Relaxed structures from a DFT study of W on In's site in InAs (F-43m)

They can include metastable forms and reference structures, such as a clean host or a free molecule. Learned potentials proposed many of the starting structures, and made any amorphous part.

A periodic cell (As27In26W, charge +3), relaxed in HSE06:
54
Lattice="9.1235 0 -9.1235 0 9.1235 -9.1235 9.1235 9.1235 0" pbc="T T T"
As 10.471 10.491 -16.909
As 16.819 16.833 -16.82
As 13.69 13.692 -16.708
As 10.641 7.611 -13.665
As 7.619 10.622 -13.66
As 13.688 10.692 -13.681
As 10.662 13.694 -13.679
As 16.715 13.69 -13.685
As 13.687 16.721 -13.684
In 6.091 6.098 -12.154
In 9.133 9.115 -12.131
In 12.146 12.164 -12.139
As 13.684 13.691 -10.653
As 10.63 4.588 -10.632
As 7.601 7.603 -10.645
As 13.665 7.609 -10.643
As 4.588 10.621 -10.628
As 10.642 10.642 -10.643
As 7.613 13.659 -10.634
As 16.883 10.511 -10.477
As 10.557 16.835 -10.542
In 3.065 6.065 -9.053
In 9.123 6.12 -9.123
In 6.117 9.116 -9.113
In 12.131 9.112 -9.134
In 9.122 12.132 -9.125
W 9.116 18.194 -9.129
In 6.041 3.086 -9.042
As 7.615 4.588 -7.616
As 4.583 7.612 -7.605
As 10.643 7.602 -7.602
As 7.605 10.642 -7.603
As 13.657 10.618 -7.621
As 10.629 13.657 -7.616
In 6.055 0.07 -6.053
In 3.046 3.049 -6.076
In 0.064 6.066 -6.058
In 6.069 6.076 -6.066
In 12.158 6.103 -6.09
In 9.112 9.111 -6.114
In 6.107 12.164 -6.1
In 9.045 3.097 -6.031
In 3.081 9.073 -6.041
As 4.559 4.549 -4.564
As 7.603 7.608 -4.58
As 10.625 10.619 -4.588
In 3.07 0.071 -3.069
In 0.076 3.085 -3.08
In 3.056 6.076 -3.055
In 9.064 6.07 -3.058
In 6.054 9.077 -3.068
In 6.076 3.053 -3.048
In 3.092 3.097 -0.081
In 6.063 6.068 -0.064

A periodic cell (As27In26W, charge +2, net moment 1 μB), relaxed in HSE06:
54
Lattice="9.1235 0 -9.1235 0 9.1235 -9.1235 9.1235 9.1235 0" pbc="T T T"
As 10.523 10.489 -16.87
As 16.793 16.823 -16.818
As 13.679 13.681 -16.715
As 10.643 7.606 -13.664
As 7.618 10.63 -13.668
As 13.684 10.677 -13.685
As 10.667 13.688 -13.678
As 16.71 13.685 -13.687
As 13.686 16.731 -13.684
In 6.085 6.096 -12.158
In 9.131 9.119 -12.138
In 12.159 12.16 -12.141
As 10.633 4.587 -10.635
As 7.598 7.605 -10.645
As 13.671 7.609 -10.642
As 4.578 10.638 -10.636
As 10.644 10.641 -10.641
As 7.613 13.67 -10.636
As 13.693 13.683 -10.648
As 16.839 10.501 -10.513
As 10.586 16.828 -10.547
In 6.077 3.062 -9.071
In 3.056 6.075 -9.078
In 9.123 6.119 -9.123
In 6.099 9.123 -9.119
In 12.147 9.121 -9.126
In 9.121 12.141 -9.125
W 9.117 18.203 -9.127
As 7.615 4.585 -7.611
As 4.577 7.61 -7.602
As 10.648 7.604 -7.601
As 7.602 10.64 -7.606
As 13.667 10.636 -7.611
As 10.629 13.669 -7.615
In 6.074 0.047 -6.072
In 3.031 3.058 -6.076
In 9.074 3.08 -6.053
In 0.043 6.08 -6.069
In 6.07 6.076 -6.071
In 12.165 6.099 -6.085
In 3.052 9.093 -6.061
In 9.116 9.116 -6.106
In 6.095 12.159 -6.098
As 4.558 4.551 -4.563
As 7.603 7.604 -4.581
As 10.626 10.627 -4.58
In 0.052 3.072 -3.06
In 6.071 9.094 -3.06
In 3.053 0.049 -3.05
In 6.088 3.06 -3.049
In 3.056 6.078 -3.048
In 9.088 6.085 -3.046
In 3.051 3.068 -0.05
In 6.071 6.074 -0.038

A periodic cell (As27In26W, charge +1, net moment 2 μB), relaxed in HSE06 with forces of up to 0.14 eV/Å left:
54
Lattice="9.1235 0 -9.1235 0 9.1235 -9.1235 9.1235 9.1235 0" pbc="T T T"
As 10.529 10.541 -16.844
As 16.796 16.802 -16.799
As 13.679 13.678 -16.723
As 10.649 7.61 -13.675
As 7.61 10.64 -13.671
As 13.687 10.672 -13.683
As 10.649 13.68 -13.689
As 16.723 13.681 -13.681
As 13.685 16.728 -13.685
In 6.085 6.088 -12.16
In 9.128 9.122 -12.151
In 12.155 12.167 -12.15
As 10.641 4.577 -10.644
As 7.602 7.602 -10.645
As 13.674 7.61 -10.647
As 4.577 10.64 -10.638
As 10.642 10.642 -10.641
As 7.609 13.677 -10.639
As 13.689 13.681 -10.643
As 10.577 16.804 -10.568
As 16.836 10.55 -10.529
In 6.087 3.043 -9.089
In 3.049 6.088 -9.091
In 9.122 6.097 -9.124
In 6.096 9.122 -9.12
In 12.151 9.12 -9.124
In 9.124 12.157 -9.122
W 9.119 18.198 -9.126
As 7.604 4.576 -7.603
As 4.574 7.612 -7.596
As 10.642 7.6 -7.603
As 7.605 10.642 -7.604
As 13.669 10.638 -7.609
As 10.638 13.678 -7.607
In 6.08 0.038 -6.079
In 9.096 3.043 -6.086
In 3.041 3.05 -6.081
In 0.025 6.088 -6.073
In 6.075 6.082 -6.07
In 12.163 6.088 -6.085
In 3.041 9.121 -6.082
In 9.121 9.12 -6.093
In 6.095 12.167 -6.092
As 4.561 4.553 -4.562
As 7.601 7.609 -4.569
As 10.637 10.638 -4.575
In 3.046 0.038 -3.042
In 0.03 3.042 -3.036
In 6.084 3.051 -3.041
In 3.052 6.081 -3.05
In 9.104 6.085 -3.045
In 6.086 9.119 -3.037
In 3.035 3.042 -0.031
In 6.075 6.084 -0.025

A periodic cell (As27In26W, charge -1, net moment 2 μB), relaxed in HSE06:
54
Lattice="9.1235 0 -9.1235 0 9.1235 -9.1235 9.1235 9.1235 0" pbc="T T T"
As 16.904 16.819 -16.901
As 10.591 10.561 -16.754
As 13.682 13.693 -16.733
In 15.281 18.181 -15.277
In 9.128 12.156 -15.197
In 15.198 12.175 -15.202
In 12.185 15.214 -15.189
In 18.24 15.234 -15.237
As 10.643 7.598 -13.682
As 7.593 10.633 -13.697
As 13.682 10.649 -13.686
As 10.648 13.696 -13.682
As 16.728 13.696 -13.687
As 13.686 16.776 -13.684
In 12.163 6.083 -12.153
In 9.123 9.132 -12.168
In 6.077 12.15 -12.169
In 12.172 12.175 -12.165
In 15.187 15.213 -12.177
In 9.134 15.228 -12.133
In 12.088 18.181 -12.095
As 4.545 10.632 -10.656
As 7.594 13.677 -10.655
As 10.643 4.551 -10.637
As 7.598 7.601 -10.647
As 13.691 7.597 -10.638
As 16.786 10.539 -10.611
As 10.648 10.647 -10.643
As 13.687 13.692 -10.63
As 10.459 16.822 -10.476
W 9.127 0.106 -9.118
In 9.124 6.084 -9.121
In 6.073 9.13 -9.126
In 12.176 9.131 -9.118
In 3.035 12.138 -9.108
In 15.222 12.133 -9.137
In 9.123 12.178 -9.123
In 6.124 15.229 -9.106
In 12.118 15.235 -9.139
As 7.604 4.549 -7.607
As 4.556 7.596 -7.608
As 10.649 7.602 -7.598
As 7.598 10.646 -7.603
As 13.701 10.636 -7.591
As 10.651 13.678 -7.592
In 3.048 3.031 -6.075
In 6.086 6.082 -6.09
In 3.044 9.123 -6.078
In 9.124 9.13 -6.075
As 4.562 4.564 -4.56
As 7.604 7.596 -4.562
As 10.651 10.636 -4.551
In 6.078 9.122 -3.047
In 9.121 12.152 -3.04

A periodic cell (As27In26W, charge -3), relaxed in HSE06 with forces of up to 0.11 eV/Å left:
54
Lattice="9.1235 0 -9.1235 0 9.1235 -9.1235 9.1235 9.1235 0" pbc="T T T"
In 12.171 12.147 -18.199
In 15.27 15.251 -18.203
As 16.97 16.883 -16.987
As 10.607 10.562 -16.747
As 13.698 13.708 -16.721
In 18.185 15.248 -15.28
In 15.313 18.131 -15.317
In 9.157 12.149 -15.188
In 15.192 12.172 -15.191
In 12.206 15.221 -15.17
As 10.623 7.576 -13.697
As 7.579 10.63 -13.712
As 13.68 10.632 -13.69
As 10.659 13.704 -13.677
As 16.726 13.699 -13.686
As 13.69 16.815 -13.68
In 12.154 6.085 -12.15
In 9.117 9.133 -12.183
In 15.212 9.135 -12.163
In 6.074 12.141 -12.161
In 18.199 12.121 -12.162
In 12.182 12.171 -12.175
In 15.169 15.212 -12.196
In 9.17 15.243 -12.112
In 12.05 18.131 -12.06
As 4.524 10.628 -10.658
As 7.586 13.683 -10.663
As 10.641 4.528 -10.648
As 7.597 7.594 -10.646
As 13.699 7.59 -10.638
As 16.806 10.505 -10.576
As 10.645 10.64 -10.644
As 13.68 13.702 -10.634
As 10.374 16.881 -10.411
In 15.217 12.119 -9.18
In 12.082 15.255 -9.184
W 9.15 0.163 -9.099
In 9.125 6.061 -9.12
In 6.061 9.134 -9.125
In 12.188 9.133 -9.115
In 9.126 12.196 -9.122
As 7.596 4.528 -7.606
As 4.542 7.581 -7.62
As 10.648 7.594 -7.599
As 7.604 10.641 -7.602
As 13.718 10.634 -7.586
As 10.662 13.685 -7.583
In 6.092 6.087 -6.095
In 3.039 9.109 -6.075
In 9.132 9.133 -6.059
In 12.175 12.147 -6.081
As 4.563 4.562 -4.56
As 7.61 7.587 -4.552
As 10.667 10.636 -4.537

A periodic cell (As27In26W, charge -2, net moment 1 μB), relaxed in HSE06:
54
Lattice="9.1235 0 -9.1235 0 9.1235 -9.1235 9.1235 9.1235 0" pbc="T T T"
In 12.155 12.142 -18.213
In 15.262 15.238 -18.211
As 16.916 16.85 -16.92
As 10.584 10.559 -16.776
As 13.689 13.696 -16.73
In 18.208 15.237 -15.261
In 15.286 18.167 -15.286
In 12.155 9.129 -15.213
In 9.149 12.144 -15.209
In 15.198 12.175 -15.196
In 12.194 15.212 -15.18
As 10.635 7.589 -13.695
As 7.589 10.635 -13.703
As 13.683 10.643 -13.686
As 10.647 13.694 -13.685
As 16.733 13.694 -13.684
As 13.686 16.791 -13.68
In 12.161 6.092 -12.155
In 9.12 9.129 -12.18
In 15.221 9.134 -12.157
In 6.076 12.146 -12.164
In 12.175 12.176 -12.17
In 15.18 15.208 -12.185
In 18.217 12.134 -12.148
In 9.161 15.232 -12.118
In 12.076 18.167 -12.082
As 4.537 10.634 -10.654
As 7.592 13.678 -10.656
As 10.646 4.55 -10.646
As 7.596 7.598 -10.649
As 13.7 7.595 -10.638
As 16.806 10.528 -10.574
As 10.648 10.641 -10.647
As 13.682 13.695 -10.629
As 10.431 16.853 -10.459
In 15.227 12.13 -9.161
In 12.097 15.246 -9.168
W 9.133 0.1 -9.108
In 9.125 6.075 -9.121
In 6.064 9.128 -9.126
In 12.184 9.129 -9.118
In 9.123 12.179 -9.123
As 7.599 4.549 -7.602
As 4.545 7.59 -7.613
As 10.651 7.598 -7.596
As 7.599 10.64 -7.6
As 13.708 10.638 -7.593
As 10.653 13.679 -7.593
In 6.087 6.091 -6.091
In 9.129 9.13 -6.064
In 12.172 12.15 -6.08
As 4.562 4.563 -4.561
As 7.61 7.591 -4.553
As 10.656 10.64 -4.543

A periodic cell (As27In26W, net moment 1 μB), relaxed in HSE06:
54
Lattice="9.1235 0 -9.1235 0 9.1235 -9.1235 9.1235 9.1235 0" pbc="T T T"
As 10.534 10.541 -16.811
As 16.824 16.801 -16.822
As 13.675 13.678 -16.735
In 6.109 9.119 -15.229
In 12.155 9.133 -15.215
In 12.17 15.208 -15.201
As 10.65 7.609 -13.678
As 7.603 10.642 -13.681
As 13.684 10.664 -13.685
As 10.643 13.683 -13.683
As 16.73 13.684 -13.686
As 13.685 16.745 -13.685
In 9.124 9.127 -12.161
In 15.215 9.133 -12.154
In 12.164 12.172 -12.153
In 15.2 15.208 -12.166
In 12.139 18.244 -12.14
As 10.647 4.569 -10.64
As 7.601 7.601 -10.646
As 13.683 7.608 -10.644
As 16.837 10.543 -10.561
As 4.561 10.644 -10.645
As 10.644 10.645 -10.64
As 7.601 13.682 -10.644
As 13.693 13.68 -10.63
As 10.548 16.805 -10.548
In 6.109 3.016 -9.121
In 3.028 6.1 -9.12
In 9.124 6.089 -9.122
In 15.218 6.096 -9.121
In 6.082 9.126 -9.126
In 12.166 9.127 -9.119
In 9.124 12.169 -9.122
W 9.12 18.226 -9.124
As 7.6 4.567 -7.605
As 4.565 7.608 -7.6
As 10.645 7.602 -7.6
As 7.602 10.645 -7.605
As 13.685 10.644 -7.602
As 10.645 13.682 -7.602
In 3.044 3.045 -6.079
In 9.108 3.036 -6.089
In 0.015 6.097 -6.089
In 6.08 6.085 -6.081
In 9.123 9.126 -6.083
In 6.085 12.172 -6.09
As 4.562 4.563 -4.561
As 7.598 7.608 -4.565
As 10.643 10.643 -4.566
In 0.019 3.038 -3.032
In 6.082 3.044 -3.042
In 3.047 6.086 -3.039
In 9.113 6.096 -3.031
In 3.015 3.016 0

A periodic cell (As27In26W, net moment 3 μB), relaxed in HSE06:
54
Lattice="9.1235 0 -9.1235 0 9.1235 -9.1235 9.1235 9.1235 0" pbc="T T T"
As 10.599 10.542 -16.762
As 16.824 16.802 -16.836
As 13.675 13.679 -16.727
In 9.128 6.103 -15.21
In 6.112 9.123 -15.227
In 12.18 9.124 -15.184
In 9.124 12.154 -15.209
In 15.202 12.169 -15.204
In 12.164 15.202 -15.204
As 10.647 7.604 -13.678
As 7.602 10.642 -13.68
As 13.683 10.662 -13.686
As 10.645 13.682 -13.689
As 16.73 13.681 -13.683
As 13.684 16.733 -13.685
In 6.084 6.08 -12.164
In 12.171 6.089 -12.158
In 9.128 9.128 -12.16
In 12.166 12.169 -12.166
As 10.642 4.561 -10.642
As 7.602 7.604 -10.646
As 13.688 7.61 -10.642
As 16.772 10.525 -10.602
As 4.557 10.638 -10.641
As 10.645 10.649 -10.642
As 7.602 13.689 -10.644
As 13.691 13.68 -10.638
As 10.534 16.8 -10.548
W 9.128 0.045 -9.121
In 6.105 3.022 -9.12
In 3.033 6.103 -9.118
In 9.125 6.09 -9.121
In 15.208 6.094 -9.124
In 6.085 9.126 -9.12
In 12.162 9.124 -9.124
In 3.025 12.147 -9.121
In 9.123 12.169 -9.123
As 7.608 4.561 -7.601
As 4.561 7.61 -7.601
As 10.645 7.604 -7.599
As 7.601 10.649 -7.603
As 13.691 10.636 -7.606
As 10.644 13.689 -7.602
In 3.049 3.045 -6.083
In 6.081 6.088 -6.082
In 9.119 9.126 -6.084
As 4.562 4.565 -4.56
As 7.602 7.604 -4.566
As 10.645 10.641 -4.565
In 6.065 9.122 -3.063
In 3.015 0 -3.016
In 0.004 3.026 -3.028
In 6.079 3.046 -3.036
In 9.12 6.094 -3.041

A periodic cell (As27In26W, charge +3), relaxed in DD-RSH-CAM:
54
Lattice="9.1235 0 -9.1235 0 9.1235 -9.1235 9.1235 9.1235 0" pbc="T T T"
As 10.468 10.489 -16.913
As 16.822 16.836 -16.823
As 13.69 13.692 -16.708
As 10.642 7.612 -13.667
As 7.62 10.621 -13.661
As 13.688 10.694 -13.681
As 10.662 13.693 -13.679
As 16.716 13.69 -13.685
As 13.687 16.721 -13.684
In 6.091 6.097 -12.154
In 9.133 9.114 -12.131
In 12.146 12.165 -12.138
As 13.684 13.69 -10.653
As 10.629 4.586 -10.631
As 7.601 7.603 -10.646
As 13.667 7.61 -10.644
As 4.587 10.621 -10.626
As 10.642 10.642 -10.643
As 7.614 13.66 -10.633
As 16.887 10.509 -10.473
As 10.555 16.838 -10.538
In 3.063 6.068 -9.056
In 9.123 6.119 -9.124
In 6.116 9.115 -9.113
In 12.131 9.111 -9.135
In 9.121 12.132 -9.125
W 9.116 18.192 -9.129
In 6.045 3.082 -9.047
As 7.616 4.586 -7.616
As 4.581 7.613 -7.604
As 10.644 7.602 -7.602
As 7.604 10.642 -7.603
As 13.658 10.617 -7.622
As 10.628 13.658 -7.617
In 6.057 0.067 -6.056
In 3.045 3.048 -6.076
In 0.061 6.069 -6.061
In 6.07 6.076 -6.067
In 12.158 6.102 -6.09
In 9.111 9.11 -6.114
In 6.108 12.164 -6.1
In 9.052 3.093 -6.036
In 3.077 9.081 -6.045
As 4.559 4.549 -4.564
As 7.602 7.609 -4.577
As 10.623 10.618 -4.587
In 3.068 0.068 -3.066
In 0.071 3.081 -3.076
In 3.055 6.076 -3.054
In 9.068 6.073 -3.055
In 6.058 9.084 -3.065
In 6.077 3.052 -3.047
In 3.087 3.093 -0.075
In 6.065 6.07 -0.06

A periodic cell (As27In26W, charge +2, net moment 1 μB), relaxed in DD-RSH-CAM:
54
Lattice="9.1235 0 -9.1235 0 9.1235 -9.1235 9.1235 9.1235 0" pbc="T T T"
As 10.523 10.489 -16.87
As 16.793 16.823 -16.818
As 13.679 13.681 -16.715
As 10.643 7.606 -13.664
As 7.618 10.63 -13.668
As 13.684 10.677 -13.685
As 10.667 13.688 -13.678
As 16.71 13.685 -13.687
As 13.686 16.731 -13.684
In 6.085 6.096 -12.158
In 9.131 9.119 -12.138
In 12.159 12.16 -12.141
As 10.633 4.587 -10.635
As 7.598 7.605 -10.645
As 13.671 7.609 -10.642
As 4.578 10.638 -10.636
As 10.644 10.641 -10.641
As 7.613 13.67 -10.636
As 13.693 13.683 -10.648
As 16.839 10.501 -10.513
As 10.586 16.828 -10.547
In 6.077 3.062 -9.071
In 3.056 6.075 -9.078
In 9.123 6.119 -9.123
In 6.099 9.123 -9.119
In 12.147 9.121 -9.126
In 9.121 12.141 -9.125
W 9.117 18.203 -9.127
As 7.615 4.585 -7.611
As 4.577 7.61 -7.602
As 10.648 7.604 -7.601
As 7.602 10.64 -7.606
As 13.667 10.636 -7.611
As 10.629 13.669 -7.615
In 6.074 0.047 -6.072
In 3.031 3.058 -6.076
In 9.074 3.08 -6.053
In 0.043 6.08 -6.069
In 6.07 6.076 -6.071
In 12.165 6.099 -6.085
In 3.052 9.093 -6.061
In 9.116 9.116 -6.106
In 6.095 12.159 -6.098
As 4.558 4.551 -4.563
As 7.603 7.604 -4.581
As 10.626 10.627 -4.58
In 0.052 3.072 -3.06
In 6.071 9.094 -3.06
In 3.053 0.049 -3.05
In 6.088 3.06 -3.049
In 3.056 6.078 -3.048
In 9.088 6.085 -3.046
In 3.051 3.068 -0.05
In 6.071 6.074 -0.038

A periodic cell (As27In26W, charge +1, net moment 2 μB), relaxed in DD-RSH-CAM with forces of up to 0.12 eV/Å left:
54
Lattice="9.1235 0 -9.1235 0 9.1235 -9.1235 9.1235 9.1235 0" pbc="T T T"
As 10.529 10.541 -16.844
As 16.796 16.802 -16.799
As 13.679 13.678 -16.723
As 10.649 7.61 -13.675
As 7.61 10.64 -13.671
As 13.687 10.672 -13.683
As 10.649 13.68 -13.689
As 16.723 13.681 -13.681
As 13.685 16.728 -13.685
In 6.085 6.088 -12.16
In 9.128 9.122 -12.151
In 12.155 12.167 -12.15
As 10.641 4.577 -10.644
As 7.602 7.602 -10.645
As 13.674 7.61 -10.647
As 4.577 10.64 -10.638
As 10.642 10.642 -10.641
As 7.609 13.677 -10.639
As 13.689 13.681 -10.643
As 10.577 16.804 -10.568
As 16.836 10.55 -10.529
In 6.087 3.043 -9.089
In 3.049 6.088 -9.091
In 9.122 6.097 -9.124
In 6.096 9.122 -9.12
In 12.151 9.12 -9.124
In 9.124 12.157 -9.122
W 9.119 18.198 -9.126
As 7.604 4.576 -7.603
As 4.574 7.612 -7.596
As 10.642 7.6 -7.603
As 7.605 10.642 -7.604
As 13.669 10.638 -7.609
As 10.638 13.678 -7.607
In 6.08 0.038 -6.079
In 9.096 3.043 -6.086
In 3.041 3.05 -6.081
In 0.025 6.088 -6.073
In 6.075 6.082 -6.07
In 12.163 6.088 -6.085
In 3.041 9.121 -6.082
In 9.121 9.12 -6.093
In 6.095 12.167 -6.092
As 4.561 4.553 -4.562
As 7.601 7.609 -4.569
As 10.637 10.638 -4.575
In 3.046 0.038 -3.042
In 0.03 3.042 -3.036
In 6.084 3.051 -3.041
In 3.052 6.081 -3.05
In 9.104 6.085 -3.045
In 6.086 9.119 -3.037
In 3.035 3.042 -0.031
In 6.075 6.084 -0.025

A periodic cell (As27In26W, charge -1, net moment 2 μB), relaxed in DD-RSH-CAM:
54
Lattice="9.1235 0 -9.1235 0 9.1235 -9.1235 9.1235 9.1235 0" pbc="T T T"
As 16.909 16.821 -16.907
As 10.592 10.558 -16.752
As 13.682 13.693 -16.733
In 15.284 18.177 -15.28
In 12.168 9.124 -15.2
In 9.13 12.154 -15.198
In 15.199 12.175 -15.203
In 12.185 15.216 -15.189
In 18.237 15.236 -15.238
As 10.643 7.598 -13.682
As 7.592 10.632 -13.699
As 13.682 10.651 -13.686
As 10.648 13.697 -13.682
As 16.728 13.697 -13.687
As 13.686 16.779 -13.684
In 12.163 6.083 -12.152
In 9.122 9.132 -12.169
In 6.076 12.149 -12.169
In 12.172 12.175 -12.164
In 15.187 15.214 -12.178
In 9.137 15.229 -12.132
In 12.084 18.177 -12.092
As 4.542 10.631 -10.657
As 7.593 13.678 -10.657
As 10.643 4.549 -10.636
As 7.599 7.601 -10.647
As 13.692 7.597 -10.637
As 16.785 10.535 -10.612
As 10.647 10.646 -10.642
As 13.687 13.693 -10.629
As 10.454 16.824 -10.471
W 9.128 0.113 -9.117
In 9.124 6.082 -9.121
In 6.072 9.13 -9.126
In 12.177 9.131 -9.118
In 3.033 12.136 -9.106
In 15.224 12.131 -9.14
In 9.123 12.179 -9.123
In 6.125 15.229 -9.104
In 12.117 15.236 -9.141
As 7.604 4.548 -7.608
As 4.555 7.596 -7.609
As 10.648 7.602 -7.598
As 7.599 10.646 -7.603
As 13.703 10.636 -7.59
As 10.652 13.679 -7.591
In 3.049 3.03 -6.074
In 6.087 6.083 -6.091
In 9.124 9.13 -6.074
As 4.562 4.565 -4.56
As 7.604 7.596 -4.561
As 10.652 10.635 -4.548
In 6.077 9.123 -3.049
In 9.118 12.149 -3.038

A periodic cell (As27In26W, charge -3), relaxed in DD-RSH-CAM:
54
Lattice="9.1235 0 -9.1235 0 9.1235 -9.1235 9.1235 9.1235 0" pbc="T T T"
In 12.166 12.141 -18.197
In 15.275 15.252 -18.195
As 16.973 16.886 -16.993
As 10.615 10.564 -16.74
As 13.692 13.707 -16.727
In 18.177 15.253 -15.287
In 15.318 18.126 -15.32
In 9.162 12.144 -15.193
In 15.189 12.178 -15.189
In 12.206 15.216 -15.168
As 10.621 7.575 -13.7
As 7.58 10.627 -13.714
As 13.678 10.635 -13.692
As 10.653 13.705 -13.68
As 16.734 13.7 -13.684
As 13.691 16.817 -13.679
In 12.154 6.088 -12.151
In 9.119 9.131 -12.184
In 15.212 9.136 -12.164
In 6.078 12.137 -12.16
In 18.192 12.115 -12.153
In 12.182 12.177 -12.178
In 15.169 15.208 -12.196
In 9.175 15.246 -12.106
In 12.046 18.127 -12.056
As 4.523 10.626 -10.66
As 7.586 13.687 -10.662
As 10.642 4.529 -10.648
As 7.595 7.594 -10.649
As 13.703 7.589 -10.635
As 16.804 10.493 -10.579
As 10.647 10.643 -10.645
As 13.684 13.701 -10.627
As 10.368 16.885 -10.409
In 15.226 12.112 -9.185
In 12.075 15.259 -9.193
W 9.158 0.18 -9.091
In 9.125 6.063 -9.121
In 6.06 9.132 -9.125
In 12.189 9.131 -9.116
In 9.124 12.195 -9.122
As 7.596 4.53 -7.605
As 4.54 7.578 -7.622
As 10.652 7.594 -7.596
As 7.601 10.644 -7.6
As 13.723 10.633 -7.587
As 10.661 13.691 -7.586
In 6.091 6.088 -6.095
In 3.036 9.11 -6.078
In 9.131 9.132 -6.058
In 12.17 12.142 -6.084
As 4.561 4.559 -4.561
As 7.612 7.587 -4.549
As 10.665 10.634 -4.531

A periodic cell (As27In26W, charge -2, net moment 1 μB), relaxed in DD-RSH-CAM:
54
Lattice="9.1235 0 -9.1235 0 9.1235 -9.1235 9.1235 9.1235 0" pbc="T T T"
In 12.153 12.141 -18.209
In 15.263 15.24 -18.209
As 16.919 16.852 -16.923
As 10.582 10.555 -16.778
As 13.69 13.697 -16.731
In 18.206 15.239 -15.262
In 15.289 18.164 -15.288
In 12.154 9.131 -15.213
In 9.153 12.143 -15.211
In 15.198 12.175 -15.197
In 12.194 15.213 -15.18
As 10.635 7.589 -13.697
As 7.588 10.635 -13.705
As 13.683 10.644 -13.686
As 10.647 13.695 -13.684
As 16.734 13.695 -13.684
As 13.686 16.793 -13.679
In 12.16 6.092 -12.154
In 9.119 9.128 -12.181
In 15.222 9.137 -12.156
In 6.075 12.145 -12.164
In 12.175 12.175 -12.17
In 15.18 15.209 -12.185
In 18.213 12.132 -12.146
In 9.163 15.233 -12.117
In 12.074 18.165 -12.08
As 4.534 10.634 -10.654
As 7.591 13.68 -10.657
As 10.646 4.547 -10.646
As 7.597 7.598 -10.648
As 13.702 7.595 -10.638
As 16.808 10.523 -10.572
As 10.647 10.64 -10.646
As 13.682 13.695 -10.627
As 10.428 16.855 -10.457
In 15.23 12.128 -9.164
In 12.095 15.247 -9.17
W 9.134 0.102 -9.108
In 9.125 6.073 -9.121
In 6.063 9.128 -9.127
In 12.185 9.129 -9.117
In 9.123 12.18 -9.123
As 7.599 4.546 -7.602
As 4.544 7.589 -7.614
As 10.651 7.599 -7.597
As 7.599 10.64 -7.601
As 13.711 10.638 -7.592
As 10.655 13.681 -7.592
In 6.088 6.091 -6.092
In 9.13 9.13 -6.063
In 12.173 12.15 -6.08
As 4.562 4.565 -4.561
As 7.61 7.591 -4.552
As 10.657 10.64 -4.541

A periodic cell (As27In26W, net moment 1 μB), relaxed in DD-RSH-CAM:
54
Lattice="9.1235 0 -9.1235 0 9.1235 -9.1235 9.1235 9.1235 0" pbc="T T T"
In 12.136 12.137 -18.244
As 10.529 10.536 -16.815
As 16.825 16.804 -16.823
As 13.675 13.678 -16.736
In 12.154 9.136 -15.217
In 12.171 15.208 -15.201
In 15.234 18.242 -15.23
As 10.651 7.61 -13.68
As 7.604 10.643 -13.683
As 13.684 10.665 -13.684
As 10.642 13.683 -13.683
As 16.73 13.684 -13.686
As 13.685 16.746 -13.685
In 9.124 9.127 -12.162
In 15.217 9.136 -12.153
In 12.164 12.172 -12.152
In 15.2 15.207 -12.166
In 12.139 18.243 -12.139
As 10.647 4.567 -10.64
As 7.601 7.601 -10.646
As 13.685 7.609 -10.645
As 16.84 10.539 -10.558
As 4.56 10.644 -10.644
As 10.644 10.645 -10.64
As 7.601 13.684 -10.644
As 13.693 13.68 -10.629
As 10.547 16.808 -10.546
In 6.112 3.014 -9.124
In 3.027 6.101 -9.121
In 9.123 6.088 -9.122
In 15.218 6.097 -9.12
In 6.081 9.126 -9.126
In 12.166 9.126 -9.119
In 9.123 12.169 -9.122
W 9.12 18.223 -9.124
As 7.6 4.566 -7.605
As 4.564 7.609 -7.599
As 10.645 7.602 -7.6
As 7.602 10.644 -7.605
As 13.687 10.645 -7.602
As 10.645 13.683 -7.602
In 3.044 3.045 -6.079
In 9.111 3.034 -6.092
In 0.013 6.099 -6.09
In 6.08 6.085 -6.081
In 9.123 9.126 -6.083
In 6.085 12.172 -6.09
As 4.562 4.563 -4.561
As 7.597 7.608 -4.564
As 10.642 10.643 -4.565
In 0.016 3.036 -3.029
In 6.082 3.043 -3.041
In 3.047 6.086 -3.038
In 9.116 6.097 -3.03

A periodic cell (As27In26W, net moment 3 μB), relaxed in DD-RSH-CAM:
54
Lattice="9.1235 0 -9.1235 0 9.1235 -9.1235 9.1235 9.1235 0" pbc="T T T"
In 12.147 12.145 -18.243
As 10.598 10.539 -16.762
As 16.824 16.801 -16.837
As 13.675 13.679 -16.727
In 9.129 6.104 -15.209
In 6.112 9.123 -15.227
In 12.181 9.127 -15.184
In 9.126 12.153 -15.209
In 15.202 12.169 -15.205
In 12.164 15.202 -15.204
As 10.648 7.605 -13.677
As 7.603 10.642 -13.68
As 13.683 10.664 -13.686
As 10.645 13.682 -13.689
As 16.73 13.682 -13.683
As 13.684 16.734 -13.686
In 6.083 6.08 -12.164
In 12.171 6.089 -12.158
In 9.129 9.127 -12.16
In 12.166 12.169 -12.165
As 10.642 4.56 -10.641
As 7.602 7.604 -10.646
As 13.688 7.611 -10.642
As 16.773 10.522 -10.603
As 4.557 10.638 -10.641
As 10.645 10.649 -10.642
As 7.603 13.69 -10.644
As 13.691 13.68 -10.637
As 10.533 16.8 -10.549
W 9.128 0.044 -9.12
In 6.106 3.02 -9.121
In 3.034 6.104 -9.118
In 9.125 6.089 -9.121
In 15.207 6.094 -9.124
In 6.085 9.126 -9.121
In 12.162 9.124 -9.124
In 9.123 12.169 -9.123
As 7.608 4.56 -7.601
As 4.562 7.611 -7.6
As 10.645 7.604 -7.599
As 7.601 10.649 -7.603
As 13.69 10.636 -7.606
As 10.643 13.689 -7.602
In 3.049 3.046 -6.083
In 6.081 6.088 -6.082
In 9.119 9.126 -6.084
As 4.562 4.565 -4.56
As 7.601 7.605 -4.566
As 10.645 10.641 -4.566
In 6.064 9.124 -3.064
In 3.015 0 -3.016
In 0.002 3.025 -3.027
In 6.079 3.046 -3.037
In 9.12 6.095 -3.042
